## cubic MgO2
PET-OMat-S (machine-learned potential) results
energy difference ΔE with respect to the R-3m phase: -64.62 meV/atom

## Hf3S4Se2 (space group P-3m1, #164), ordered P-3m1 structure with 17% unlike-atom pairs
r2SCAN+rVV10 results
remark: doubtful: it includes the strain energy of another functional's geometry
heat of formation: -1.77 eV atom⁻¹

## AgSbF4 (space group Cmmm, #65)
DFT-PBEsol results
lattice parameter a: 7.397 Å
lattice parameter b: 7.713 Å
c-axis lattice parameter: 3.617 Å
mass per unit volume: 4.918 g/cc
avg. NN distance rNN: 2.217 Å

## Ni3PdCo2Fe2 (space group Pmm2, #25)
DFT-PBEsol results
lattice parameter a: 3.559 Å
lattice parameter b: 3.568 Å
c-axis lattice parameter: 7.044 Å
mass per unit volume: 9.503 g/cc
avg. NN distance rNN: 2.466 Å
shortest Fe–X distance (X in the first shell): 2.436 Å

## PbCsFBr2 (space group P4/mmm, #123), uniaxially strained by -2.25% along [110], zero transverse strain
rev-vdW-DF2 results
hole eff. mass (directional harmonic avg.): 0.207 mₑ
E_strain: 1.978 meV/atom
tension-positive uniaxial stress: -0.798 GPa

## GeSiO4 (space group Cmmm, #65), under biaxial strain of +1.5% in the (001) plane
DFT (LDA) results
remark: without LO-TO splitting
highest phonon wavenumber at q = 0 (without LO–TO splitting): 865 cm^-1

## CuFeNdSi3 (space group P-6m2, #187)
PET-OMat-S (machine-learned potential) results
remark: without LO-TO splitting
highest phonon wavenumber at q = 0 (without LO–TO splitting): 412 cm^-1

## Fe2SrF8 (space group I422, #97)
PBE+U results
lattice parameter a: 5.293 Å
c-axis lattice parameter: 11.69 Å

## Pb2P2O7 (space group P21/c, #14)
DFT-PBEsol results
hole eff. mass (directional harmonic avg.): 0.999 mₑ

## CaF2-type NiSi2
GFN1-xTB (tight binding) results
lowest optical-branch frequency at the BZ center (negative for an imaginary mode): 175.0 cm^-1

## Lu3Fe13C2 (space group P6/mmm)
DFT-PBE results
lattice parameter a: 4.993 Å
c-axis lattice parameter: 10.69 Å

## NiYC2 (space group Amm2, #38)
DFT-PBEsol results
density of states N(E) averaged over approximately EF ± 0.2 eV: 0.317 states/eV per atom
Fermi-surface average of vF: 3.561 10⁵ m/s
direction-averaged ωp: 3.117 eV
direction-averaged ρλ: 20.59 10⁻¹⁶ Ω m²

## MoW2 (space group P-3m1, #164)
DFT-PBEsol results
remark: without LO-TO splitting
highest phonon wavenumber at q = 0 (without LO–TO splitting): 231 cm^-1

## BiSbO4 (space group Cmmm), +2.4% uniaxial strain along [001], other dimensions held
GW (G₀W₀@PBE) results
calculated minimum direct energy gap: 2.478 eV

## AlCu6Ir (space group R-3m, #166), under biaxial strain of -3% in the (0001) plane, other dimensions fixed
DFT (LDA) results
density of states N(E) averaged over approximately EF ± 0.2 eV: 0.474 states/eV per atom
E_strain: 33.80 meV/atom
average in-plane stress (tensile positive): -16.25 GPa

## rock-salt YAs (space group Fm-3m)
WC results
volume: 23.8 Å3/atom
measured: volume 24.21 Å³/atom (diffraction)

## α-Si3N4, uniaxially strained by +1.6% along [0001], zero transverse strain
DFT-PBEsol results
CBM effective mass: 0.73 mₑ
measured: Si3N4 (amorphous): electron mass 0.5 m_e (film, approximate value)

## BaZrTi2O7 (space group Imma)
DFT-PBEsol results
heat of formation: -3.15 eV atom⁻¹

## SiC (space group P63/mmc, #194)
PET-OMAD-S (machine-learned potential) results
energy difference ΔE with respect to the R3m phase: -4.59 meV/atom

## A15 IrCr3, -1.6% uniaxial strain parallel to [110]
DFT-r2SCAN results
density of states N(E) averaged over approximately EF ± 0.2 eV: 1.425 states/eV per atom
E_strain: 2.810 meV/atom
tension-positive uniaxial stress: -4.754 GPa

## Mn5HgSe2Te4 (space group P3m1, #156)
DFT (LDA) results
net magnetization: 2.04 μB/atom

## AlGa2BAs4 (space group Pm, #6), at a pressure of 3 GPa
PET-OMat-S (machine-learned potential) results
volume: 20.2 Å3/atom

## L12 PdCu3 (space group Pm-3m)
CHGNet 0.3.0 (machine-learned potential) results
K0: 142 GPa

## Al3P2As (space group P3m1, #156)
DFT (LDA) results
elastic modulus C13: 45.26 GPa
elastic modulus C33: 163.0 GPa
elastic modulus C44: 39.45 GPa